Al4 Co1 Ni1 Pt2 (space group No. 38), at a (001) biaxial strain of +1.5%, indices referred to the ordered structure's axes | DFT (PBEsol) | lattice constant a 4.331 Å | lattice constant b 5.698 Å | lattice constant c 8.553 Å
Sn2SiGeC4 (space group P-4m2) | DFT (PBEsol) | lattice constant a 3.347 Å | lattice constant c 9.538 Å
Ca1 Cd1 S1 Se1 (space group No. 25), Cd-site Ga (Ga_Cd), 25% Ga substitution | DFT (PBE) | lattice constant a 4.415 Å | lattice constant b 4.463 Å | lattice constant c 6.139 Å | mean distance from the doped site to its 4 nearest neighbours 2.528 Å | change in volume per atom -0.889 %
Al1 Li1 O8 W2 (space group No. 3) | DFT (PBE) | lattice constant a 4.588 Å | lattice constant b 5.655 Å | lattice constant c 4.899 Å
Al6Se5S, sheet | DFT (PBEsol) | lattice constant a 6.393 Å | mean distance to the nearest neighbour 2.406 Å | height between the outermost atoms 4.979 Å | mean distance from Al to its 4 nearest neighbours 2.466 Å
Ti8Si7Ge (space group P2/m), Al substituting for Si (site 5 of 5), 1 in 14 | DFT (PBEsol) | lattice constant a 7.597 Å | lattice constant b 3.649 Å | lattice constant c 8.288 Å | mean distance from the doped site to its 12 nearest neighbours 2.737 Å | change in volume per atom 0.331 %
Al2 Ge1 O7 Si1 (space group No. 8) | DFT (r2SCAN) | lattice constant a 6.348 Å | lattice constant b 7.811 Å | lattice constant c 4.915 Å
C1 Li2 Se3 (space group No. 193), C-site B (B_C), 16.7% B substitution | DFT (r2SCAN) | lattice constant a 6.163 Å | lattice constant c 6.924 Å | mean distance from the doped site to its 3 nearest neighbours 1.952 Å | change in volume per atom 0.710 %
W6Re (space group P-1) | DFT (PBEsol) | lattice constant a 2.729 Å | lattice constant b 4.441 Å | lattice constant c 9.288 Å
Ga2 O5 Ti1 (space group No. 15) | DFT (PBE) | lattice constant a 10.12 Å | lattice constant b 5.029 Å | lattice constant c 7.061 Å
Mg16ScAl12 (space group I-43m), Ag substituting for Mg (16-fold site), 1 in 16 | DFT (r2SCAN) | lattice constant a 10.39 Å | mean distance from the doped site to its 16 nearest neighbours 3.245 Å | change in volume per atom -0.668 %
Nb1 O4 Sc1 (space group No. 119) | DFT (r2SCAN) | lattice constant a 3.937 Å | lattice constant c 10.22 Å | density 4.230 g/cm³ | mean distance to the nearest neighbour 1.992 Å | mean distance from Nb to its 6 nearest neighbours 1.986 Å
In2GaPAs2 (space group Imm2), Ti substituting for In (next to 4 As), 1 in 10 | DFT (PBE) | lattice constant a 4.158 Å | lattice constant b 4.188 Å | lattice constant c 18.11 Å | mean distance from the doped site to its 4 nearest neighbours 2.515 Å | change in volume per atom -1.112 %
ordered Sn0.5Ge0.25Si0.25 (space group No. 160) | DFT (PBEsol) | lattice constant a 4.249 Å | lattice constant c 21.34 Å | density 5.049 g/cm³ | mean distance to the nearest neighbour 2.579 Å | shortest distance between two atoms other than H 2.542 Å
ordered Mg0.5Zn0.5Se (space group No. 123) | DFT (PBE) | lattice constant a 3.848 Å | lattice constant c 5.446 Å | density 5.099 g/cm³ | mean distance to the nearest neighbour 2.721 Å | shortest distance between two atoms 2.721 Å
C4 Mo1 Si3 (space group No. 156), C-site N (N_C) (site 4 of 4), 1 out of 16 | DFT (PBEsol) | lattice constant a 3.070 Å | lattice constant c 10.63 Å | mean distance from the doped site to its 4 nearest neighbours 1.933 Å | change in volume per atom -0.633 %
ordered In0.5Al0.5N (space group No. 156), In-site Si (Si_In), 1 out of 9 | DFT (PBE) | lattice constant a 3.309 Å | lattice constant c 5.448 Å | mean distance from the doped site to its 4 nearest neighbours 1.794 Å | change in volume per atom -2.539 %
ZnGeO3 ilmenite, Ge-site Ga (Ga_Ge), 25% Ga substitution | DFT (PBE) | lattice constant a 5.071 Å | lattice constant c 14.01 Å | mean distance from the doped site to its 6 nearest neighbours 2.005 Å | change in volume per atom 0.476 %
Al7 As5 P2 (space group No. 160), Al-site Mg (Mg_Al) (site 7 of 7), 1 out of 28 | DFT (r2SCAN) | lattice constant a 3.974 Å | lattice constant c 68.51 Å | mean distance from the doped site to its 4 nearest neighbours 2.559 Å | change in volume per atom 0.515 %
zhangpeishanite (BaFCl) | DFT (r2SCAN) | lattice constant a 4.400 Å | lattice constant c 7.229 Å; vs experiment: a = 4.394 Å (PbFCl type)
F2 Mg1 (space group No. 152), F-site O (O_F), 5.56% O substitution | DFT (r2SCAN) | lattice constant a 5.871 Å | lattice constant c 6.516 Å | mean distance from the doped site to its 2 nearest neighbours 1.954 Å | change in volume per atom 1.140 %
O5 Ta2 (space group No. 59) | DFT (PBE) | lattice constant a 3.870 Å | lattice constant b 13.13 Å | lattice constant c 3.905 Å
inverse Heusler Fe2NiSi | DFT (PBEsol) | lattice constant a 5.565 Å | density 7.651 g/cm³ | mean distance to the nearest neighbour 2.410 Å | shortest distance between two atoms 2.410 Å; vs experiment: a = 5.671 Å (inverse Heusler, Hg2CuTi type, XRD refinement)
ordered Hf0.5Ti0.5Si0.5Ge0.5 (space group No. 6) | DFT (PBEsol) | lattice constant a 5.152 Å | lattice constant b 3.741 Å | lattice constant c 6.735 Å | β of the conventional cell 90.24 °